First-principles data

compound; symmetry; system; theory; remark; formation energy per atom [eV atom⁻¹]; experiment
PbMg2S3O12; P63/m; -; LDA; doubtful: it includes the strain energy of another functional's geometry; -2.1; -
WMo; Pmm2; -; PET-OMAD-S (machine-learned potential); -; 0.0; -
HfSnGeSiO8; Pmmm; -; MACE-MPA-0 (machine-learned potential); -; -2.4; -
MnGeCl6; R3; two-dimensional crystal, number of layers: 1; rev-vdW-DF2; -; -1.0; -
HgMgZn2S2Se2; P1; -; PET-OMat-S+D3(BJ) (machine-learned potential); -; -0.7; -
beta-NaS; -; -; SevenNet-l3i5 (machine-learned potential); -; -0.8; formation enthalpy = -398 kJ/mol for Na2S2 (powder, 298.15 K, experimental value quoted from the National Bureau of Standards tables)
SrBi2O6; P-31m; -; r2SCAN+rVV10; -; -1.5; -
In4AlGaAs6; Cm; -; PBEsol; -; -0.2; -
Ge2SbScSe5; P3m1; two-dimensional crystal, number of layers: 1; LDA; doubtful: it includes the strain energy of another functional's geometry; -0.6; -
zinc-blende CdTe; -; -; PBE; doubtful: it includes the strain energy of another functional's geometry; -0.4; formation enthalpy = -93 kJ/mol
Y2TiNiO6; P2_1/c; -; PBE; -; -2.9; -
Y2PBr3; P4/mmm; -; PBE; doubtful: it includes the strain energy of another functional's geometry; -1.5; -
Al3PAsSb; P3m1; -; LDA; -; -0.4; -
ZrTiS2Se2; Pm; sheet, 1 layer; r2SCAN; doubtful: it includes the strain energy of another functional's geometry; -1.5; -
Nb2CO; R-3m; -; MACE-MPA-0 (machine-learned potential); -; -1.2; -
NbWSe4; Pmmn; -; r2SCAN+rVV10; doubtful: it includes the strain energy of another functional's geometry; -0.8; -
GeSiCSn; P3m1; -; RPBE; doubtful: it includes the strain energy of another functional's geometry; 0.4; -
InGaN2; R-3m; -; optB88-vdW; doubtful: it includes the strain energy of another functional's geometry; 0.1; -
Zn3CdTe4; P-43m; -; PET-MAD-S 1.6 (machine-learned potential); -; -0.6; -
zinc-blende SiGe; -; -; MACE-MPA-0 (machine-learned potential); -; 0.0; -
As2Se3; R-3m; -; LDA; -; -0.1; As2Se3 (P21/c): formation enthalpy = -86.11 kJ/mol, or -0.1785 eV/atom (powder, 298.15 K, fluorine combustion calorimetry)
CaFeCoP2; I-4m2; -; LDA; -; -0.9; -
In2GaSeS3; P3m1; -; PET-MAD-S 1.6 (machine-learned potential); doubtful: it includes the strain energy of another functional's geometry; -0.7; -
HfZrBr2Cl6; P1; -; r2SCAN; doubtful: it includes the strain energy of another functional's geometry; -2.0; -